Simulation summary

Ga<sub>3</sub>In<sub>5</sub>Ba<sub>2</sub> (C222), substitutional Al impurity at the In site (AlIn) (site 2 of 4), 1/15 substitution by HSE06 → density of states within about 0.4 eV of the Fermi level 0.236 states/eV per atom
rock-salt titanium(IV) carbide (Fm-3m), substitutional Ge impurity at the Ti site (GeTi), 1/16 substitution by HSE06 → density of states within about 0.4 eV of the Fermi level 0.100 states/eV per atom
RuTiBa<sub>2</sub>O<sub>6</sub> (P4/mmm), neutral antisite Ru on the Ti sublattice (RuTi), 40 atoms/cell by r2SCAN+D3(BJ)-ATM → density of states within about 0.4 eV of the Fermi level 0.206 states/eV per atom, spin polarisation near the Fermi level -59.00 %, net spin moment of the cell 10.13 μB, largest spin moment on one atom 1.166 μB
NiAs-type aluminum monophosphide, substitutional Cu impurity at the Al site (CuAl), 1/18 substitution by r2SCAN → density of states within about 0.4 eV of the Fermi level 0.209 states/eV per atom
IrLa<sub>4</sub>Se<sub>2</sub>S (P2/m) by r2SCAN-L → density of states within about 0.4 eV of the Fermi level 0.684 states/eV per atom
Cr<sub>2</sub>YO<sub>6</sub> (P-31m), substitutional Ti impurity at the Cr site (TiCr), 1/6 substitution by SCAN+rVV10 → density of states within about 0.4 eV of the Fermi level 0.325 states/eV per atom, spin polarisation near the Fermi level 100 %, net spin moment of the cell 7 μB, largest spin moment on one atom 1.732 μB
In<sub>3</sub>Pt<sub>2</sub> (P-3m1), substitutional Ag impurity at the Pt site (AgPt), dopant: Ag, 5.56% by OFR2 → density of states within about 0.4 eV of the Fermi level 0.243 states/eV per atom
PdPt<sub>2</sub>Se<sub>6</sub> (P-31m) by r2SCAN+D3(BJ) → density of states within about 0.4 eV of the Fermi level 0.261 states/eV per atom
Ga<sub>4</sub>Mn (R-3m) by PBEsol → density of states within about 0.4 eV of the Fermi level 0.393 states/eV per atom, largest spin moment on one atom 1.054 μB [experimental value: Ga4Mn (Im-3m): ordered moment 0.8 μB (for Mn, at 1.5 K, by neutron powder diffraction, on a polycrystal)]
TiZrHf<sub>6</sub>N<sub>2</sub> (Fm-3m) by WC → density of states within about 0.4 eV of the Fermi level 0.904 states/eV per atom
B20 AlPd by optB88-vdW → density of states within about 0.4 eV of the Fermi level 0.269 states/eV per atom
Al<sub>5</sub>Ag (P3m1) by LDA → density of states within about 0.4 eV of the Fermi level 0.365 states/eV per atom